Simulation summary

At the DFT-LDA level, ZnSbAsO (#129) (at 12 GPa) shows a N(E) within ~0.2 eV of E_F of 0.059 states/eV per atom.
At the r2SCAN meta-GGA level, TaAg (#65) (on the lattice of WAg) shows a computed band gap of 0.00 eV.
At the GGA-PBEsol level, Fe4Ni (#69) (+2% biaxial strain in the (001) plane) (remark: doubtful) shows a spin polarization ratio near the Fermi energy of 4.74 % and an elastic strain energy of 8.382 meV atom⁻¹.
At the GGA-PBE level, ZnPbPAs (#24) shows a formation energy from the elements of -0.02 eV/atom.
At the GGA-PBEsol level, PbZr3O4F6 (Fm-3m) (+0.75% biaxial strain in the (001) plane) shows a ρ of 6.707 g/cm³, a mean nearest-neighbour (NN) spacing of 2.181 Å, a minimum distance from Pb to its nearest neighbors of 2.538 Å, a maximum first-shell Pb–neighbour separation r_max of 2.538 Å and a (001) out-of-plane strain of -0.772 %.
At the GGA-PBE level, Ca4Ag2PbBi (R-3m) shows a cell volume per atom of 27.9 Å3/atom.
At the SevenNet-0 (machine-learned potential) level, InAlS3 (R-3) shows a cell volume per atom of 20.1 Å3/atom.
At the GGA-PBE level, ZrTi3O8 (#115) shows a ρ of 4.045 g/cm³, a mean nearest-neighbour (NN) spacing of 1.982 Å, a lattice parameter a of 3.861 Å, a c-axis lattice parameter of 9.993 Å and an avg. NN distance at the Zr site (6 neighbors) of 2.089 Å.
According to DFT-LDA, In2AlAs2Sb (#44) (-1% uniaxial strain along [001]) has an elastic strain energy of 0.434 meV atom⁻¹ and a σ_uniaxial (tensile > 0) of -0.493 GPa.
At the EAM (force field) level, L12 Au3Ni (at 4 GPa) shows a cell volume per atom of 15.2 Å3/atom.
According to GFN1-xTB (tight binding), hexagonal-diamond germanium (#194) has a bulk modulus K of 70 GPa. When Ge (phase not stated) is measured, the bulk modulus is 75.4 GPa (273 K, cubic, from single-crystal elastic constants).
According to HSE06@PBE, a sheet of BiSbSe3 has a computed band gap of 1.12 eV.
At the GGA-PBE level, Sc2Fe17C3 (#166) shows a net magnetization of 1.48 μ_B/atom.
At the GGA-PBE level, a two-dimensional (2D) nanosheet of lead dioxide shows a mean in-plane stiffness (2D Young's modulus) of 72.91 N/m.
According to GGA-PBE, L12 TiPd3 (#221) has a bulk modulus K of 180 GPa.
At the GGA-PBEsol level, Al3InP4 (#215) (+1% biaxial strain in the (001) plane) shows a computed E_g^dir of 1.537 eV.
According to MACE-MPA-0 (machine-learned potential), Zn2SeTe (#187) has a cell volume per atom of 21.7 Å3/atom.
At the revTPSS level, BaSrAu10 (#191) shows a N(E) within ~0.4 eV of E_F of 0.372 states/eV per atom.
At the GGA-PBEsol level, HgZnSe2 (P3m1) shows a lowest zone-center optical phonon frequency (negative if imaginary) of 28.44 cm^-1.
At the GGA-PBEsol level, Sr2BN2Br (R-3m) (-2% biaxial strain in the (0001) plane) shows a (0001) out-of-plane strain of 1.696 %.
At the B3LYP level, MoSeTe (#160) shows a computed E_g^dir of 2.263 eV.
At the GGA-PBE level, hexagonal gadolinium oxide shows a computed band gap of 3.02 eV. In experiments on Gd2O3 (Ia-3), the band gap is 5.5 eV.
At the GGA-PBE level, SnZrGe2Si2N8 (Pm) (-1.5% biaxial strain in the (010) plane) shows a cell volume per atom of 13.1 Å3/atom.
At the PBE+D3(BJ) level, trigonal tellurium (#152) shows a cell volume per atom of 32.0 Å3/atom. Measurements on it find a volume of 33.94 Å³/atom (diffraction).
According to rigid-ion Morse (force field), GeSiO4 (#65) (+1.2% uniaxial strain along [001]) has an elastic strain energy of 1.606 meV atom⁻¹ and a σ_uniaxial (tensile > 0) of 4.777 GPa.
At the GGA-PBE level, BaSr2PAs (#99) shows a hole eff. mass (directional harmonic avg.) of 3.033 m0.
According to r2SCAN meta-GGA, YInGa2N4 (#8) has a hole eff. mass (directional harmonic avg.) of 0.582 m0.
At the GGA-PBEsol level, HgS (P3121) (at 4 GPa) shows a cell volume per atom of 19.5 Å3/atom. Experimentally, HgS (P3221) at ambient pressure has a volume of 23.55 Å³/atom (diffraction).
According to GGA-PBEsol, PdNi3SiGe3 (#6) has a formation energy from the elements of -0.43 eV/atom.
At the rev-vdW-DF2 level, MnNiCl2I2 (Cm) shows a lattice parameter a of 12.59 Å, a unit-cell parameter b of 3.804 Å, a c-axis lattice parameter of 6.552 Å, a ρ of 4.716 g/cm³, a mean nearest-neighbour (NN) spacing of 2.561 Å and a β (conventional cell) of 100.4 °.
According to GFN1-xTB (tight binding), Ga3P2As (#156) (+1.5% uniaxial strain along [0001]) (remark: without LO-TO splitting) has a maximum zone-center phonon frequency (no LO-TO splitting) of 317 cm^-1.
At the HSE03 level, rhombohedral perovskite mercury titanate (#167) (+2% uniaxial strain along [1-100]) shows a computed E_g^dir of 2.493 eV.